First-principles data

Within GFN1-xTB (tight binding), Ga7AlP3As5 in Pm (+2% biaxial strain in the (001) plane) is found to have a V/N of 24 Å³/atom. A sheet of HfTiS2Se2 (+1.5% biaxial strain in its plane) was studied in PBE, where its computed band gap equals 0.3 eV. MoPt2-type VPt2 (+1.2% biaxial strain in the (100) plane) was studied in PBE, where its V/N equals 15 Å³/atom. When unstrained VPt2 (Immm) is measured, the volume is 14.39 Å³/atom (diffraction). Within PBEsol, Al1 Tl1 in No. 65 is found to have a mean density of states in a window of roughly ±0.2 eV centred on EF of 0.447 states/eV per atom and a Fermi-surface average of vF of 13.52 10⁵ m/s. Within PET-MAD-S 1.6 (machine-learned potential), Ge1 Hg1 O3 in No. 155 (-2% biaxial strain in the (0001) plane) is found to have a V/N of 11 Å³/atom. Within PBE, W3GaN in Pm-3m (-3.6% uniaxial strain along [001]) is found to have a computed band gap of 0.0 eV. Within PBE, rock-salt VN in Fm-3m is found to have a bulk elastic modulus of 317 GPa. In experiments on VN (Fm-3m), the bulk modulus is 267.7 GPa (film, from elastic constants measured by line-focus acoustic microscopy). Within PBE, Ge3 Pb1 in No. 156 is found to have a mean density of states in a window of roughly ±0.2 eV centred on EF of 0.194 states/eV per atom and a Fermi-surface average of vF of 4.149 10⁵ m/s. H1 Li1 O1 in No. 160 was studied in PBE+D3, where its energy difference ΔE with respect to the Cmcm phase equals -10.31 meV/atom. Mo2S3Se in P3m1 was studied in HSE06@PBE, where its computed Eg (direct) equals 1.763 eV. C1 Hf1 N2 Ti2 in No. 139 was studied in PET-MAD-S 1.6 (machine-learned potential), where its C44 equals 131.8 GPa, its Poisson's ratio (Voigt–Reuss–Hill average) equals 0.241, its isotropic aggregate VP equals 7.599 km/s, its S-wave velocity of the polycrystalline material equals 4.438 km/s and its elastic Debye temperature θD equals 666.7 K. Within PBEsol+D3(BJ), α-SnCN2H5I3 in No. 38 is found to have an average electron effective mass of 0.19 m_0. Within PBE, Co9 S8 in No. 225 is found to have a mean density of states in a window of roughly ±0.4 eV centred on EF of 0.454 states/eV per atom. Nb1 Sb1 Se4 in No. 187 was studied in PBE+D3(BJ), where its density equals 6.350 g cm⁻³, its average nearest-neighbor distance ⟨dNN⟩ equals 2.700 Å, its lattice parameter along the a axis equals 3.531 Å, its c-axis length equals 12.85 Å and its avg. NN distance at the Sb site (6 neighbors) equals 2.782 Å. ordered Sn0.5Ge0.25Si0.25 in No. 25 (-2.25% uniaxial strain along [100], other dimensions held) was studied in PBE, where its strain energy Es equals 4.684 meV/atom and its uniaxial normal stress (compression negative) equals -2.190 GPa. N3 Nb1 Ta2 in No. 38 was studied in SevenNet-0 (machine-learned potential) (remark: without LO-TO splitting), where its highest-frequency Γ mode without LO–TO splitting equals 571 cm^-1. Within PBEsol, Ta3VC4 in P21/m (+2% biaxial strain in the (001) plane) is found to have a longest center-to-vertex distance in the C coordination polyhedron of 2.268 Å and an out-of-plane strain normal to (001) of -1.360 %. Within PBEsol, Ag1 W1 in No. 65 is found to have a V/N of 16 Å³/atom. Si5 Sn7 in No. 156 (+1.2% uniaxial strain along [11-20]) was studied in GFN1-xTB (tight binding), where its V/N equals 28 Å³/atom. Ag1 Lu1 S2 in No. 141 (+0.8% biaxial strain in the (100) plane) was studied in PET-OMat-S (machine-learned potential) (remark: without LO-TO splitting), where its highest-frequency Γ mode without LO–TO splitting equals 300 cm^-1. tetragonal perovskite PbTiO3 was studied in B3LYP, where its computed Eg (direct) equals 4.409 eV. Within RPBE, a sheet of NbSTe (remark: doubtful) is found to have an E_vac − EF of 4.8 eV. Hf1 O9 Pb3 Ti2 in No. 6 was studied in MACE-MPA-0 (machine-learned potential), where its E_f equals -2.5 eV atom⁻¹. Within PBEsol, In4 La3 Li1 in No. 107 is found to have a V/N of 28 Å³/atom. Hf3MoC4 in Pm-3m was studied in r2SCAN, where its bulk elastic modulus equals 274 GPa. Ge2 Mg1 O6 Zn1 in No. 146 (+1.6% uniaxial strain along [0001]) was studied in SevenNet-0 (machine-learned potential), where its V/N equals 10 Å³/atom. Within r2SCAN+rVV10, a nanosheet of Br1 Cl1 Hf2 N2 is found to have a computed band gap of 2.5 eV. Within PBE, In5P2As3 in Imm2 (+1% biaxial strain in the (010) plane) is found to have a wavenumber of the lowest-lying optical phonon at the Brillouin zone centre (negative if imaginary) of 44.71 cm^-1. As3 Cs1 O6 Zn1 in No. 146 was studied in r2SCAN, where its E_f equals -1.5 eV atom⁻¹. Within PBE, Cd1 Mg2 O4 Zn1 in No. 156 (P3m1 order with 20% unlike pairs) is found to have a density of 4.508 g cm⁻³, an average nearest-neighbor distance ⟨dNN⟩ of 2.014 Å, a lattice parameter along the a axis of 3.364 Å and a c-axis length of 21.83 Å. Within PET-OMat-S (machine-learned potential), Al1 Ga2 Sb3 in No. 156 (remark: without LO-TO splitting) is found to have a highest-frequency Γ mode without LO–TO splitting of 311 cm^-1. O1 Sn6 in No. 162 was studied in LDA, where its mean density of states in a window of roughly ±0.2 eV centred on EF equals 0.542 states/eV per atom.